Relaxed structures from a DFT study of As on O's site in GeO2 (P3121)

They can include metastable forms and reference structures, such as a clean host or a free molecule. Learned potentials proposed many of the starting structures, and made any amorphous part.

A periodic cell (AsGe24O47, charge +7), relaxed in r2SCAN with forces of up to 0.15 eV/Å left:
72
Lattice="-4.9875 -8.6387 0 -9.9751 0 0 0 0 -11.3487" pbc="T T T"
Ge -3.483 -5.944 -11.264
O -3.931 -4.29 -10.874
O -1.797 -0.42 -10.925
O -6.698 -0.207 -10.886
O -8.934 -4.603 -10.705
Ge -3.403 -0.701 -10.341
O -11.218 -2.993 -9.997
O -6.246 -2.926 -10.023
O -13.755 -7.035 -9.899
Ge -12.848 -8.497 -9.596
O -8.757 -7.659 -9.577
Ge -10.214 -4.338 -9.526
Ge -4.633 -3.457 -9.509
O -11.133 -5.764 -9.063
O -3.847 -1.862 -9.128
O -8.952 -1.182 -9.118
O -11.936 -8.317 -8.064
As -8.104 -7.372 -8.044
O -4.431 -4.263 -7.952
O -9.336 -3.903 -8.032
O -6.937 -8.606 -7.844
Ge -8.608 -2.331 -7.839
Ge -11.351 -6.744 -7.651
O -7.41 -6.067 -7.123
O -7.074 -2.52 -7.07
O -9.582 -7.141 -6.996
O -4.683 -7.03 -6.753
O -2.066 -3.042 -6.705
Ge -5.601 -8.468 -6.635
Ge -3.806 -3.295 -6.64
O -9.768 -1.478 -6.533
O -12.016 -5.942 -6.24
O -4.525 -1.784 -6.126
Ge -8.633 -6.031 -5.744
Ge -6.251 -1.772 -5.706
Ge -13.589 -6.274 -5.524
Ge -11.084 -2.269 -5.487
O -9.313 -4.544 -5.177
O -4.148 -4.529 -5.236
O -1.56 -0.471 -5.171
O -6.81 -0.184 -5.218
O -8.414 -7.078 -4.387
O -6.432 -2.901 -4.345
O -13.77 -7.237 -4.085
O -11.04 -2.952 -3.903
Ge -5.266 -4.051 -3.765
Ge -12.684 -8.592 -3.698
Ge -7.538 -8.438 -3.711
Ge -10.173 -4.465 -3.594
O -6.02 -5.603 -3.527
O -8.732 -1.378 -3.421
O -11.201 -5.81 -3.274
O -3.608 -1.128 -3.312
O -6.425 -8.119 -2.425
O -4.247 -3.686 -2.394
O -11.694 -8.358 -2.263
O -9.033 -4.08 -2.205
Ge -5.829 -6.504 -1.993
Ge -8.49 -2.305 -1.953
Ge -3.46 -2.201 -1.913
Ge -11.107 -6.78 -1.758
O -6.804 -2.548 -1.507
O -9.359 -6.87 -1.387
O -4.219 -6.648 -1.358
O -1.855 -2.605 -1.391
O -6.819 -5.659 -0.794
Ge -8.533 -5.431 -0.818
O -9.275 -1.658 -0.525
O -4.394 -1.393 -0.458
O -11.754 -5.875 -0.408
Ge -10.932 -1.93 -0.02
Ge -6.206 -1.813 -0.038

A periodic cell (AsGe24O47, charge +6, atomic moments summing to 0.8 μB), relaxed in r2SCAN with forces of up to 0.22 eV/Å left:
72
Lattice="-4.9875 -8.6387 0 -9.9751 0 0 0 0 -11.3487" pbc="T T T"
Ge -3.533 -5.985 -11.295
Ge -6.234 -1.805 -11.347
O -1.887 -0.426 -11.009
O -4.015 -4.33 -10.924
O -6.662 -0.179 -10.87
O -8.902 -4.624 -10.65
Ge -3.436 -0.755 -10.285
O -11.189 -2.923 -10.031
O -6.275 -2.933 -9.994
O -13.731 -7.019 -9.882
O -8.934 -7.797 -9.586
Ge -12.756 -8.43 -9.532
Ge -10.193 -4.243 -9.498
Ge -4.667 -3.511 -9.525
O -8.831 -1.154 -9.164
O -11.187 -5.624 -9.057
O -3.792 -1.994 -9.115
As -7.913 -7.092 -8.332
O -6.879 -8.48 -8.064
O -11.762 -8.228 -8.064
O -4.511 -4.315 -7.953
O -9.359 -3.784 -7.999
Ge -8.707 -2.174 -7.755
Ge -11.177 -6.646 -7.65
O -9.379 -6.839 -7.135
O -7.174 -2.443 -6.992
O -4.401 -7.21 -6.789
Ge -3.843 -3.312 -6.683
O -2.108 -3.061 -6.743
Ge -5.859 -8.137 -6.608
O -9.903 -1.293 -6.59
O -6.998 -6.527 -6.495
O -11.882 -5.925 -6.202
O -4.551 -1.816 -6.133
Ge -6.26 -1.776 -5.659
Ge -13.481 -6.29 -5.567
Ge -8.513 -6.246 -5.577
Ge -11.133 -2.164 -5.596
O -4.143 -4.567 -5.275
O -1.729 -0.43 -5.215
O -6.726 -0.16 -5.169
O -9.069 -4.669 -5.096
O -8.775 -7.345 -4.259
O -6.398 -2.923 -4.305
O -13.69 -7.147 -4.058
O -10.934 -2.916 -4.049
Ge -5.27 -4.15 -3.813
Ge -7.679 -8.577 -3.662
Ge -12.658 -8.545 -3.694
Ge -10.116 -4.435 -3.675
O -6.104 -5.674 -3.566
O -8.692 -1.343 -3.447
O -11.227 -5.7 -3.285
O -3.66 -1.328 -3.268
O -6.506 -8.181 -2.447
O -4.296 -3.859 -2.379
O -11.678 -8.305 -2.255
O -9.054 -4.035 -2.201
Ge -5.903 -6.565 -2.018
Ge -8.493 -2.271 -1.977
Ge -11.116 -6.706 -1.799
Ge -3.529 -2.375 -1.847
O -6.829 -2.534 -1.473
O -9.382 -6.796 -1.404
O -1.873 -2.688 -1.415
O -4.312 -6.751 -1.34
O -6.848 -5.667 -0.819
Ge -8.556 -5.371 -0.821
O -9.321 -1.592 -0.591
O -11.818 -5.851 -0.448
O -4.413 -1.507 -0.416
Ge -10.968 -1.899 -0.089

A periodic cell (AsGe24O47, charge +3), relaxed in r2SCAN with forces of up to 0.35 eV/Å left:
72
Lattice="-4.9875 -8.6387 0 -9.9751 0 0 0 0 -11.3487" pbc="T T T"
Ge -1.156 -1.983 -11.297
Ge -6.006 -1.522 -11.253
Ge -8.652 -6.425 -11.24
Ge -3.671 -6.275 -11.244
O -9.036 -4.759 -10.782
O -4.613 -4.795 -10.834
O -1.849 -0.443 -10.827
O -6.636 -0.036 -10.644
O -6.209 -2.996 -10.21
O -11.214 -3.066 -9.918
O -13.851 -7.217 -9.775
O -8.746 -7.323 -9.735
Ge -10.148 -4.377 -9.437
Ge -2.75 -0.073 -9.366
Ge -12.792 -8.535 -9.295
As -5.558 -4.44 -9.237
O -11.178 -5.731 -8.989
O -8.685 -1.391 -9.034
O -3.865 -1.345 -8.89
O -4.229 -3.973 -8.219
O -6.535 -8.442 -8.099
O -9.17 -3.987 -8.013
O -11.852 -8.236 -7.844
Ge -8.546 -2.4 -7.592
Ge -11.088 -6.689 -7.512
Ge -3.633 -2.447 -7.536
O -1.958 -2.735 -7.061
O -6.871 -2.612 -7.084
O -9.447 -6.978 -6.949
O -4.499 -7.127 -6.79
Ge -6.172 -7.594 -6.639
O -11.929 -5.876 -6.18
O -9.42 -1.639 -6.245
O -4.413 -1.8 -6.097
O -6.983 -6.171 -6.021
Ge -11.036 -2.055 -5.723
Ge -13.524 -6.232 -5.574
Ge -8.702 -6.214 -5.558
Ge -6.107 -1.952 -5.622
O -1.702 -0.324 -5.358
O -4.225 -4.669 -5.096
O -9.221 -4.618 -5.072
O -6.648 -0.361 -5.098
O -6.382 -3.066 -4.263
O -8.818 -7.333 -4.179
O -11.202 -2.864 -4.183
O -13.675 -7.21 -4.121
Ge -2.791 -0.051 -3.855
Ge -5.305 -4.355 -3.758
Ge -12.655 -8.588 -3.721
Ge -10.185 -4.218 -3.635
O -3.731 -1.459 -3.415
O -8.791 -1.246 -3.325
O -11.245 -5.54 -3.186
O -6.284 -5.681 -3.082
O -6.627 -8.497 -2.534
O -11.729 -8.213 -2.271
O -9.124 -3.821 -2.272
O -4.545 -3.812 -2.194
Ge -6.043 -6.991 -1.881
Ge -3.608 -2.309 -1.867
Ge -11.17 -6.619 -1.788
Ge -8.652 -2.171 -1.849
O -4.39 -7.058 -1.32
O -9.515 -6.985 -1.296
O -1.988 -2.715 -1.343
O -6.94 -2.203 -1.296
Ge -6.325 -4.237 -0.788
O -9.504 -1.546 -0.46
O -4.373 -1.435 -0.526
O -6.941 -6.444 -0.425
O -12.021 -5.868 -0.424

A periodic cell (AsGe24O47, charge +5), relaxed in r2SCAN with forces of up to 0.23 eV/Å left:
72
Lattice="-4.9875 -8.6387 0 -9.9751 0 0 0 0 -11.3487" pbc="T T T"
Ge -3.53 -6.005 -11.269
Ge -6.225 -1.796 -11.341
O -1.865 -0.462 -11.009
O -4.021 -4.35 -10.913
O -6.687 -0.178 -10.879
O -8.948 -4.575 -10.703
Ge -3.417 -0.747 -10.26
O -11.223 -2.957 -10.035
O -6.264 -2.935 -9.998
O -13.705 -7.021 -9.843
O -8.883 -7.754 -9.748
Ge -12.72 -8.429 -9.488
Ge -10.205 -4.258 -9.49
Ge -4.656 -3.506 -9.521
O -8.792 -1.163 -9.161
O -3.789 -1.995 -9.102
O -11.157 -5.661 -9.046
As -7.824 -6.859 -8.655
O -6.95 -8.302 -8.069
O -11.687 -8.236 -8.052
O -4.514 -4.323 -7.954
O -9.363 -3.779 -8.012
Ge -8.739 -2.163 -7.73
Ge -11.071 -6.662 -7.611
O -9.3 -6.8 -7.155
O -7.198 -2.459 -6.979
O -4.378 -7.294 -6.812
Ge -3.848 -3.338 -6.667
O -2.119 -3.083 -6.721
Ge -5.985 -7.973 -6.596
O -9.916 -1.296 -6.601
O -6.817 -6.415 -6.151
O -11.882 -5.947 -6.208
O -4.568 -1.848 -6.119
Ge -6.277 -1.806 -5.65
Ge -13.49 -6.327 -5.613
Ge -8.475 -6.268 -5.6
Ge -11.137 -2.133 -5.612
O -4.162 -4.604 -5.279
O -1.763 -0.426 -5.225
O -6.73 -0.185 -5.163
O -9.061 -4.689 -5.106
O -8.842 -7.357 -4.271
O -6.402 -2.953 -4.294
O -13.69 -7.142 -4.071
O -10.925 -2.908 -4.069
Ge -5.27 -4.182 -3.805
Ge -7.717 -8.563 -3.687
Ge -12.674 -8.547 -3.703
Ge -10.114 -4.435 -3.715
O -6.132 -5.664 -3.476
O -8.692 -1.351 -3.439
O -11.257 -5.663 -3.281
O -3.68 -1.323 -3.259
O -6.544 -8.192 -2.451
O -4.282 -3.867 -2.385
O -11.695 -8.296 -2.264
O -9.04 -4.054 -2.226
Ge -5.924 -6.598 -1.973
Ge -8.486 -2.296 -1.98
Ge -11.135 -6.693 -1.821
Ge -3.532 -2.376 -1.849
O -6.821 -2.534 -1.467
O -9.4 -6.794 -1.437
O -1.878 -2.711 -1.425
O -4.332 -6.789 -1.295
O -6.877 -5.73 -0.751
Ge -8.576 -5.379 -0.833
O -9.324 -1.63 -0.596
O -11.826 -5.859 -0.45
O -4.403 -1.523 -0.407
Ge -10.97 -1.939 -0.092

A periodic cell (AsGe24O47, charge +4, atomic moments summing to 0.7 μB), relaxed in r2SCAN with forces of up to 0.23 eV/Å left:
72
Lattice="-4.9875 -8.6387 0 -9.9751 0 0 0 0 -11.3487" pbc="T T T"
Ge -3.532 -6.007 -11.271
O -1.858 -0.456 -10.993
O -4.022 -4.351 -10.908
O -6.693 -0.169 -10.875
O -8.943 -4.601 -10.689
Ge -3.423 -0.727 -10.256
O -11.217 -2.961 -10.033
O -6.267 -2.928 -10.005
O -8.899 -7.736 -9.751
O -13.713 -7.026 -9.846
Ge -12.725 -8.431 -9.478
Ge -10.201 -4.264 -9.486
Ge -4.659 -3.493 -9.521
O -8.778 -1.179 -9.156
O -3.785 -1.986 -9.1
O -11.173 -5.656 -9.039
As -7.828 -6.83 -8.667
O -6.95 -8.268 -8.098
O -11.68 -8.235 -8.053
O -4.529 -4.309 -7.955
O -9.344 -3.796 -8.014
Ge -8.727 -2.178 -7.716
Ge -11.059 -6.661 -7.604
O -9.284 -6.801 -7.163
O -7.167 -2.469 -6.992
O -4.354 -7.252 -6.858
Ge -3.837 -3.329 -6.67
O -2.107 -3.081 -6.748
Ge -5.966 -7.953 -6.613
O -9.884 -1.306 -6.587
O -6.809 -6.385 -6.169
O -11.843 -5.953 -6.184
O -4.559 -1.837 -6.117
Ge -13.477 -6.316 -5.627
Ge -8.463 -6.254 -5.601
Ge -11.134 -2.133 -5.612
Ge -6.268 -1.811 -5.648
O -4.15 -4.591 -5.276
O -1.775 -0.428 -5.231
O -6.737 -0.192 -5.163
O -9.072 -4.679 -5.112
O -8.834 -7.345 -4.271
O -6.403 -2.953 -4.287
O -13.703 -7.145 -4.089
O -10.967 -2.923 -4.059
Ge -5.265 -4.185 -3.801
Ge -12.693 -8.552 -3.709
Ge -7.721 -8.577 -3.697
Ge -10.133 -4.443 -3.717
O -6.15 -5.657 -3.463
O -8.713 -1.355 -3.442
O -11.266 -5.69 -3.283
O -3.711 -1.319 -3.248
O -6.555 -8.201 -2.445
O -4.277 -3.88 -2.374
O -11.713 -8.31 -2.264
O -9.045 -4.072 -2.219
Ge -5.932 -6.609 -1.971
Ge -8.495 -2.309 -1.985
Ge -11.136 -6.712 -1.82
Ge -3.537 -2.376 -1.846
O -6.822 -2.533 -1.471
O -9.405 -6.82 -1.424
O -1.877 -2.704 -1.419
O -4.333 -6.793 -1.297
Ge -8.578 -5.393 -0.834
O -6.878 -5.759 -0.73
O -9.319 -1.63 -0.59
O -11.828 -5.866 -0.452
O -4.404 -1.507 -0.396
Ge -10.969 -1.933 -0.086
Ge -6.226 -1.785 0

A periodic cell (AsGe54O107, charge +5), relaxed in r2SCAN with forces of up to 0.19 eV/Å left:
162
Lattice="7.4813 -4.3193 -11.3487 0 8.6387 -11.3487 7.4813 4.3193 11.3487" pbc="T T T"
O 7.957 5.646 -18.184
O 7.588 2.919 -17.918
Ge 6.313 5.111 -17.946
O 5.611 3.881 -16.704
O 6.212 1.376 -15.626
O 8.711 5.803 -15.461
Ge 7.283 0.032 -15.152
Ge 4.598 4.296 -15.17
Ge 9.675 4.377 -15.002
O 6.251 7.192 -14.762
O 8.617 3.042 -14.601
O 11.232 7.413 -14.447
O 5.715 4.652 -13.877
O 8.213 0.411 -13.714
O 10.633 4.734 -13.564
Ge 6.369 6.202 -13.292
Ge 8.861 1.963 -13.208
Ge 11.428 6.232 -13.176
O 8.03 5.894 -12.755
O 3.093 6.093 -12.825
O 5.469 1.639 -12.715
O 5.578 6.923 -11.901
O 7.991 2.655 -11.823
O 10.481 6.878 -11.666
Ge 6.296 2.43 -11.36
Ge 3.883 6.776 -11.394
Ge 8.699 6.38 -11.208
O 12.947 8.078 -10.96
O 8.609 -0.043 -10.87
O 5.631 3.998 -10.936
O 3.307 8.371 -10.927
O 10.707 3.86 -10.752
O 8.324 8.017 -10.706
Ge 11.366 7.806 -10.275
O 6.326 1.329 -9.973
O 11.251 1.277 -9.959
O 3.64 5.732 -9.986
O 8.798 -2.78 -9.891
O 8.452 5.191 -9.946
O 13.675 5.707 -9.931
Ge 7.99 0.907 -9.534
Ge 4.637 4.364 -9.508
Ge 2.3 8.76 -9.529
Ge 9.553 3.89 -9.418
Ge 7.199 8.545 -9.429
O 3.64 2.967 -9.094
O 1.188 7.447 -9.126
O 10.797 6.738 -9.045
O 6.179 7.209 -8.952
O 8.745 2.404 -8.941
O 3.278 9 -8.067
O 8.226 9.006 -8.056
O 12.883 9.035 -8.08
O 8.113 0.022 -7.992
O 5.577 4.655 -8.041
O 10.371 4.282 -7.893
Ge 1.267 6.424 -7.704
Ge 3.838 1.974 -7.646
Ge 11.066 5.852 -7.54
Ge 6.243 6.196 -7.505
O 5.498 1.711 -7.118
O 12.774 5.707 -7.117
O 2.829 6.162 -6.982
O 7.886 5.896 -6.94
Ge 8.745 1.008 -6.683
O 10.461 1.313 -6.728
O 10.491 -1.673 -6.261
O 12.981 2.633 -6.217
O 3.076 2.684 -6.219
O 10.421 6.804 -6.21
O 5.414 7.005 -6.178
O 5.508 -2.02 -6.081
O 7.95 2.404 -6.005
Ge 13.67 6.46 -5.829
Ge 8.911 -2.058 -5.668
Ge 6.204 2.392 -5.66
Ge 1.402 2.484 -5.725
Ge 3.8 -1.928 -5.632
Ge 11.401 2.282 -5.572
Ge 8.761 6.653 -5.616
Ge 3.758 6.806 -5.636
O 8.258 -0.352 -5.336
O 3.27 -0.341 -5.207
O 5.73 3.997 -5.169
O 0.769 4.064 -5.244
O 8.223 8.255 -5.158
O 10.749 3.873 -5.108
O 3.158 8.382 -5.096
O 10.943 9.815 -4.394
O 6.023 1.215 -4.328
O 1.213 1.424 -4.317
O 3.613 5.703 -4.265
O 6.226 10.04 -4.23
O 11.322 1.391 -4.051
O 8.744 5.652 -4.142
Ge 7.157 -0.012 -3.842
Ge 2.232 0.091 -3.807
Ge 9.658 4.216 -3.786
Ge 4.674 4.385 -3.792
Ge 7.225 8.671 -3.757
Ge 12.361 0.027 -3.643
O 13.737 2.997 -3.367
O 11.212 7.145 -3.423
O 3.688 2.999 -3.345
O 8.574 2.958 -3.262
O 6.163 7.346 -3.309
O 8.271 0.259 -2.508
O 3.255 0.404 -2.413
O 5.697 4.711 -2.392
O 8.268 9.052 -2.379
O 13.434 0.409 -2.295
O 10.759 4.561 -2.256
Ge 8.895 10.642 -1.955
Ge 8.786 1.829 -1.914
Ge 3.922 1.963 -1.932
Ge 13.975 2.041 -1.894
Ge 6.355 6.268 -1.924
Ge 11.317 6.301 -1.879
O 5.606 1.679 -1.475
O 8.042 6.049 -1.451
O 10.494 1.785 -1.441
O 3.058 6.066 -1.41
O 5.584 10.184 -1.367
O 0.629 1.92 -1.262
Ge 11.27 3.261 -0.911
O 12.953 2.87 -0.682
O 10.457 7.043 -0.565
O 8.066 11.38 -0.567
O 8.063 2.453 -0.453
O 3.215 2.687 -0.488
O 5.585 6.968 -0.497
Ge 6.362 2.311 -0.009
Ge 3.931 6.673 0.003
Ge 8.778 6.799 -0.041
Ge 6.457 10.975 -0.036
Ge 1.554 2.614 0.079
O 5.863 3.911 0.499
O 10.798 4.11 0.522
O 8.21 8.365 0.497
O 8.573 5.712 1.341
O 6.171 1.211 1.363
O 10.918 0.838 1.528
Ge 9.64 4.422 1.83
Ge 4.828 4.285 1.874
Ge 7.184 8.657 1.909
O 8.709 2.982 2.247
O 3.765 2.97 2.357
O 6.14 7.327 2.368
As 11.947 1.771 2.592
O 10.653 4.717 3.244
O 5.806 4.661 3.299
O 8.145 9.127 3.314
Ge 8.758 1.981 3.684
Ge 3.946 1.916 3.751
Ge 6.37 6.26 3.756
O 10.562 1.817 4.114
O 8.056 6.105 4.23
O 5.601 1.725 4.305
O 8.098 2.651 5.161
Ge 6.413 2.432 5.704
O 5.751 3.982 6.213
O 8.701 3.037 7.973

A periodic cell (AsGe24O47, charge +5), relaxed in HSE06 with forces of up to 0.11 eV/Å left:
72
Lattice="-4.9875 -8.6387 0 -9.9751 0 0 0 0 -11.3487" pbc="T T T"
Ge -6.2 -1.92 -11.298
Ge -13.52 -6.149 -11.249
O -1.902 -0.495 -10.952
O -8.987 -4.548 -10.786
O -4.002 -4.527 -10.825
O -6.672 -0.34 -10.815
Ge -3.462 -0.804 -10.296
O -6.16 -3.067 -9.999
O -11.169 -2.971 -10.043
O -13.688 -7.191 -9.868
O -8.973 -7.882 -9.71
Ge -12.724 -8.573 -9.473
Ge -10.171 -4.268 -9.527
Ge -4.571 -3.603 -9.493
O -3.737 -2.071 -9.176
O -11.11 -5.672 -9.117
O -8.71 -1.319 -9.097
As -7.977 -6.868 -8.701
O -11.728 -8.227 -8.069
O -9.294 -3.883 -8.074
O -7.004 -8.141 -7.967
O -4.355 -4.325 -7.915
Ge -11.143 -6.655 -7.698
Ge -8.661 -2.315 -7.678
O -9.402 -6.773 -7.167
O -7.091 -2.584 -7.016
O -4.523 -7.224 -6.69
Ge -3.744 -3.33 -6.635
O -2.059 -2.984 -6.639
Ge -6.169 -7.648 -6.503
O -9.655 -1.489 -6.461
O -11.959 -5.945 -6.329
O -7.004 -6.174 -6.069
O -4.548 -1.897 -6.138
Ge -6.239 -1.899 -5.686
Ge -13.481 -6.318 -5.6
Ge -8.68 -6.19 -5.611
Ge -11.034 -2.029 -5.604
O -4.087 -4.595 -5.25
O -6.701 -0.307 -5.197
O -1.685 -0.304 -5.242
O -9.258 -4.657 -5.083
O -8.896 -7.377 -4.363
O -6.341 -3.005 -4.32
O -13.522 -7.151 -4.095
O -10.949 -2.758 -4.033
Ge -12.576 -8.579 -3.751
Ge -5.206 -4.182 -3.804
Ge -7.745 -8.501 -3.734
Ge -10.21 -4.287 -3.672
O -5.954 -5.698 -3.495
O -8.627 -1.298 -3.373
O -3.626 -1.281 -3.289
O -11.317 -5.51 -3.223
O -6.669 -8.092 -2.462
O -11.579 -8.248 -2.369
O -4.272 -3.779 -2.399
O -9.076 -3.95 -2.245
Ge -5.943 -6.574 -1.976
Ge -11.144 -6.647 -1.878
Ge -3.509 -2.316 -1.895
Ge -8.507 -2.22 -1.929
O -9.426 -6.671 -1.516
O -1.91 -2.662 -1.379
O -6.896 -2.563 -1.389
O -4.425 -6.859 -1.235
O -6.916 -5.639 -0.861
Ge -8.591 -5.297 -0.914
O -9.393 -1.566 -0.605
O -11.885 -5.999 -0.472
O -4.416 -1.556 -0.435
Ge -10.989 -1.93 -0.062

A periodic cell (AsGe24O47, charge +4, net moment 1 μB), relaxed in HSE06 with forces of up to 0.15 eV/Å left:
72
Lattice="-4.9875 -8.6387 0 -9.9751 0 0 0 0 -11.3487" pbc="T T T"
Ge -13.637 -6.351 -11.315
Ge -8.627 -6.289 -11.272
Ge -1.173 -1.98 -11.298
Ge -6.108 -1.552 -11.342
O -4.55 -4.904 -10.864
O -9.147 -4.706 -10.805
O -1.765 -0.413 -10.829
O -6.688 -0.115 -10.671
O -6.217 -3.03 -10.185
O -13.832 -7.254 -9.851
O -11.241 -3.029 -9.911
O -8.426 -7.145 -9.784
Ge -10.217 -4.349 -9.454
Ge -7.603 -8.619 -9.385
Ge -12.792 -8.515 -9.322
O -11.188 -5.69 -8.956
O -8.7 -1.331 -9.019
O -3.756 -1.196 -8.889
As -6.028 -3.96 -8.557
O -9.156 -3.934 -8.108
O -6.5 -8.455 -8.039
O -4.442 -3.712 -8.04
O -11.836 -8.208 -7.921
Ge -8.647 -2.356 -7.639
Ge -11.122 -6.675 -7.519
Ge -3.588 -2.253 -7.531
O -6.877 -2.611 -7.236
O -9.498 -6.967 -6.994
O -1.989 -2.665 -7.001
O -4.501 -7.153 -6.661
Ge -6.147 -7.622 -6.587
O -11.953 -5.933 -6.181
O -9.414 -1.725 -6.22
O -4.451 -1.629 -6.151
O -7.035 -6.23 -6.091
Ge -11.025 -2.075 -5.674
Ge -6.08 -1.941 -5.671
Ge -8.722 -6.284 -5.612
Ge -13.494 -6.277 -5.492
O -1.647 -0.343 -5.292
O -6.787 -0.463 -5.152
O -9.236 -4.717 -5.106
O -4.127 -4.709 -5.022
O -6.334 -3.128 -4.43
O -8.838 -7.409 -4.265
O -11.155 -2.944 -4.2
O -13.579 -7.262 -4.063
Ge -5.275 -4.348 -3.789
Ge -2.799 -0.048 -3.833
Ge -10.176 -4.318 -3.688
Ge -7.648 -0.027 -3.688
O -3.667 -1.48 -3.407
O -6.208 -5.726 -3.267
O -11.187 -5.63 -3.188
O -8.741 -1.295 -3.24
O -6.754 -8.372 -2.471
O -11.604 -8.301 -2.323
O -9.141 -3.913 -2.344
O -4.579 -3.797 -2.224
Ge -6.04 -6.889 -1.983
Ge -3.637 -2.315 -1.871
Ge -11.105 -6.703 -1.816
Ge -8.68 -2.319 -1.849
O -4.477 -7.121 -1.318
O -2.06 -2.682 -1.291
O -9.485 -7.014 -1.222
O -6.999 -2.432 -1.244
O -6.951 -6.023 -0.624
O -4.482 -1.511 -0.561
O -12.028 -6.014 -0.501
O -9.522 -1.698 -0.482
Ge -5.94 -4.314 -0.413

A periodic cell (AsGe24O47, charge +7), relaxed in HSE06 with forces of up to 0.16 eV/Å left:
72
Lattice="-4.9875 -8.6387 0 -9.9751 0 0 0 0 -11.3487" pbc="T T T"
Ge -3.488 -5.973 -11.272
O -1.82 -0.472 -10.923
O -6.716 -0.271 -10.856
O -3.916 -4.35 -10.829
O -8.946 -4.62 -10.711
Ge -3.401 -0.723 -10.333
O -11.196 -3.024 -10.064
O -6.184 -2.962 -10.034
O -13.723 -7.069 -9.934
Ge -12.838 -8.505 -9.594
O -8.743 -7.699 -9.562
Ge -10.191 -4.316 -9.536
Ge -4.596 -3.483 -9.507
O -3.818 -1.898 -9.162
O -8.916 -1.167 -9.095
O -11.075 -5.729 -9.04
O -11.923 -8.27 -8.1
O -9.345 -3.842 -8.067
As -8.137 -7.385 -8.035
O -4.419 -4.248 -7.953
O -6.978 -8.589 -7.769
Ge -8.63 -2.301 -7.827
Ge -11.35 -6.724 -7.681
O -7.459 -6.061 -7.167
O -9.599 -7.162 -6.997
O -7.143 -2.479 -7.023
O -4.728 -7.056 -6.684
Ge -5.636 -8.476 -6.601
Ge -3.825 -3.33 -6.624
O -2.111 -3.048 -6.637
O -9.829 -1.475 -6.548
O -12.057 -5.98 -6.29
O -4.572 -1.858 -6.13
Ge -8.63 -6.059 -5.768
Ge -6.266 -1.811 -5.682
Ge -13.588 -6.295 -5.531
Ge -11.111 -2.257 -5.486
O -9.277 -4.601 -5.171
O -4.152 -4.565 -5.24
O -6.767 -0.238 -5.172
O -1.562 -0.482 -5.138
O -8.356 -7.106 -4.454
O -6.415 -2.962 -4.365
O -13.682 -7.23 -4.099
O -10.943 -2.931 -3.939
Ge -5.257 -4.077 -3.771
Ge -12.636 -8.581 -3.69
Ge -7.536 -8.428 -3.7
Ge -10.115 -4.431 -3.61
O -5.98 -5.607 -3.501
O -8.666 -1.339 -3.371
O -11.159 -5.727 -3.263
O -3.6 -1.085 -3.283
O -6.45 -8.073 -2.435
O -4.273 -3.628 -2.429
O -11.66 -8.281 -2.291
O -9.01 -4.042 -2.217
Ge -5.85 -6.49 -1.979
Ge -8.481 -2.277 -1.934
Ge -3.495 -2.177 -1.925
Ge -11.101 -6.721 -1.789
O -6.828 -2.508 -1.455
O -9.378 -6.788 -1.408
O -1.913 -2.575 -1.403
O -4.274 -6.631 -1.331
O -6.853 -5.645 -0.826
Ge -8.538 -5.398 -0.822
O -9.332 -1.675 -0.558
O -11.793 -5.903 -0.44
O -4.396 -1.393 -0.447
Ge -10.961 -1.95 -0.058
Ge -6.189 -1.835 -0.004

A periodic cell (AsGe24O47, charge +6, net moment 1 μB), relaxed in HSE06 with forces of up to 0.11 eV/Å left:
72
Lattice="-4.9875 -8.6387 0 -9.9751 0 0 0 0 -11.3487" pbc="T T T"
Ge -3.538 -6.017 -11.303
Ge -6.213 -1.843 -11.318
O -1.903 -0.475 -11.003
O -4.014 -4.403 -10.871
O -6.677 -0.255 -10.846
O -8.922 -4.6 -10.681
Ge -3.436 -0.775 -10.3
O -11.168 -2.952 -10.085
O -6.211 -2.972 -10.001
O -13.692 -7.065 -9.924
O -8.93 -7.86 -9.568
Ge -12.749 -8.455 -9.542
Ge -10.169 -4.222 -9.514
Ge -4.623 -3.536 -9.514
O -3.76 -2.019 -9.164
O -11.124 -5.599 -9.055
O -8.806 -1.147 -9.13
As -7.953 -7.158 -8.3
O -11.769 -8.185 -8.104
O -6.902 -8.507 -8.011
O -4.473 -4.297 -7.951
O -9.362 -3.736 -8.038
Ge -11.196 -6.628 -7.689
Ge -8.726 -2.157 -7.743
O -9.407 -6.857 -7.136
O -7.245 -2.417 -6.936
O -4.461 -7.213 -6.733
O -2.145 -3.056 -6.657
Ge -5.886 -8.152 -6.59
Ge -3.85 -3.35 -6.647
O -9.943 -1.305 -6.601
O -7.058 -6.558 -6.511
O -11.93 -5.956 -6.263
O -4.601 -1.885 -6.151
Ge -13.484 -6.317 -5.576
Ge -8.537 -6.263 -5.587
Ge -11.142 -2.148 -5.587
Ge -6.274 -1.817 -5.645
O -4.147 -4.604 -5.267
O -1.716 -0.424 -5.177
O -9.062 -4.71 -5.089
O -6.682 -0.22 -5.128
O -8.76 -7.354 -4.285
O -6.381 -2.981 -4.33
O -13.596 -7.148 -4.076
O -10.833 -2.879 -4.075
Ge -5.261 -4.168 -3.805
Ge -12.6 -8.538 -3.69
Ge -7.683 -8.55 -3.653
Ge -10.069 -4.391 -3.683
O -6.042 -5.684 -3.544
O -8.627 -1.298 -3.391
O -11.191 -5.611 -3.273
O -3.636 -1.288 -3.253
O -6.548 -8.125 -2.447
O -4.311 -3.795 -2.405
O -11.637 -8.227 -2.287
O -9.029 -3.987 -2.218
Ge -5.922 -6.547 -2.001
Ge -8.488 -2.233 -1.951
Ge -3.538 -2.345 -1.871
Ge -11.114 -6.642 -1.831
O -9.407 -6.705 -1.421
O -1.917 -2.663 -1.414
O -6.857 -2.499 -1.426
O -4.365 -6.734 -1.314
O -6.882 -5.634 -0.862
Ge -8.561 -5.326 -0.835
O -9.372 -1.596 -0.616
O -11.861 -5.868 -0.489
O -4.417 -1.508 -0.426
Ge -10.988 -1.918 -0.108
